DFT results

[PET-OMat-S+D3(BJ) (machine-learned potential)] GaAlInN3 (P3m1), (11-20) surface, 4.6 Å film: surface energy σ = 2.29 J/m^2
[AM05] moganite (SiO2), (001) slab, slab thickness = 13.7 Å: calculated band gap = 1.99 eV [experiment: bulk SiO2 (quartz, P3121): band gap 9.0 eV (approximate)]
[PBE+SOC] bct Sn (100) surface (I4/mmm), slab thickness = 10.9 Å: vacuum work function = 3.83 eV [experiment: Sn (I41/amd): work function 4.4 eV ((100) face)]
[WC] NaBaPbReO6 (F-43m): average volume per atom = 13.7 Å^3/atom
[GGA-PBEsol] rhombohedral Ga2Al3As4Sb (11-20) surface (R3m), slab thickness = 6.1 Å (remark: doubtful: the gap is so narrow that the bands may be crossed or inverted): calculated band gap = 0.12 eV
[HSE06+D4] trigonal Cd3ZnSe2Te2 (P3m1), gallium substitutional on zinc, substitution level 1/4 (remark: doubtful): net magnetic moment of the simulation cell (spin only) = 0.500 μB, maximum spin magnetic moment on a single atom = 0.119 μB
[LDA] SiGe (Pmma), (001) surface, 16.6 Å film, hydrogen-capped: calculated direct gap E_g,dir = 0.698 eV
[r²SCAN] Hf3TaNb2N6 (P3m1): average DOS within approximately ±0.4 eV of the Fermi level = 0.278 states/eV per atom
[r2SCAN+D3(BJ)] monoclinic SnSSe (P2_1/m), isolated sheet, 2-layer stack: calculated direct gap E_g,dir = 1.262 eV
[r²SCAN] rhombohedral LaSc2RuO6 (R3), zirconium substitutional on scandium (site 2 of 2), 25% Zr substitution: calculated max. energy gap near E_F = 1.719 eV, calculated energy of the lowest unoccupied state relative to the highest occupied state = 0.000 eV
[GGA-PBE] Pb2SSe (P3m1), (11-20) surface, 7.6 Å film: E_vac − E_CBM = 3.01 eV
[GGA-PBEsol] ZrMo3Te8 (Pm) (remark: doubtful: it includes the strain energy of another functional's geometry): ΔH_f = -0.33 eV atom⁻¹
[AM05] Si4GeC3 (P3m1): calculated band gap = 0.00 eV
[GGA-PBEsol] LaYPd5Zn5 (P3m1), neutral Pd vacancy (next to 6 Pd and 2 Zn), 36-atom cell, from the pure elements: defect formation enthalpy ΔH_f = 1.82 eV
[GGA-PBEsol] LiAuF6 (R-3), (10-10) surface, 4.3 Å film: calculated direct gap E_g,dir = 0.369 eV
[GGA-PBEsol] trigonal AlGaB2P4 (P3m1), neutral boron-on-phosphorus antisite defect (site 2 of 4), supercell of 32 atoms: net magnetic moment of the simulation cell (spin only) = 0.099 μB, maximum spin magnetic moment on a single atom = 0.018 μB
[GGA-PBE] tetragonal Ga2AlN3 (I-4m2): unit cell dimension a = 3.185 Å, lattice constant c = 13.47 Å
[GGA-PBEsol] SnSiGe2 (Fmm2), (010) surface, 9.9 Å film, hydrogen-capped: E_vac − E_CBM = 3.92 eV
[HSE06@PBE] SnGeO4 (Cmmm), (010) surface, 13.1 Å film: E_vac − E_CBM = 6.28 eV
[PET-OMAD-S (machine-learned potential)] trigonal AgCuZn3 (P3m1): C44 = 24.10 GPa
[GGA-PBEsol] orthorhombic Sr3ZrHfSnO9 (Amm2) (remark: doubtful: the cell and its end members may not have kept one structure): energy of mixing ΔE_mix (reference states: Sr3ZrSn2O9 and Sr3ZrHf2O9, both in space group Cmmm) = -6.086 meV/atom
[GGA-PBE] Cu2O (Pn-3m), (111) surface, 9.9 Å film: valence band maximum below the vacuum level = 4.85 eV [experiment: ionisation energy 5.54 eV (cuprite, simple cubic, (111) face, 300 K, photoemission with 6 eV laser light)]
[LDA] monoclinic GaAl7N8 (Cm): unit cell dimension a = 20.64 Å, lattice constant b = 3.102 Å, lattice constant c = 5.371 Å
[MACE-MPA-0 (machine-learned potential)] SbNbS4 (P-6m2), Sn substituting for Nb, 1 in 4 (remark: doubtful: it includes the strain energy of another functional's geometry): substitution energy E_sub = 2.87 eV
[HSE] rhombohedral Cd2SSe (11-20) surface (R3m), slab thickness = 8.6 Å: E_vac − E_CBM = 4.04 eV
[GGA-PBEsol] rhombohedral Al2AsBi (R3m): ΔH_f = -0.10 eV atom⁻¹
[GGA-PBEsol] zinc-blende ZnSe (F-43m), neutral Zn interstitial, 32-atom cell: calculated max. energy gap near E_F = 0.617 eV, calculated energy of the lowest unoccupied state relative to the highest occupied state = 0.050 eV [experiment: undoped ZnSe (zincblende, F-43m): band gap 2.67 eV]
[r2SCAN+D3(BJ)] monoclinic Hf4ZrSe10 (C2/m): calculated direct gap E_g,dir = 1.105 eV
[PET-OMat-S (machine-learned potential)] trigonal Co3V2Si4 (P-3m1): bulk elastic modulus = 158 GPa
[GGA-PBEsol] monoclinic InGaAl2O6 (Cm), neutral missing aluminum atom (6-fold site), 30-atom host supercell, chemical potentials taken from the elemental phases: defect formation enthalpy ΔH_f = 12.17 eV
[rev-vdW-DF2] CdI2-type PtSe2, isolated sheet, 5-layer stack: calculated band gap = 0.00 eV [experiment: PtSe2 (layered 1T, P-3m1): band gap 1.8 eV (monolayer, scanning tunneling spectroscopy)]
[r²SCAN] trigonal Mg2ZnO3 (P-3m1), nitrogen substitutional on oxygen (next to 1 Mg and 4 Zn), 16.7% N substitution: net magnetic moment of the simulation cell (spin only) = 0.938 μB, maximum spin magnetic moment on a single atom = 0.521 μB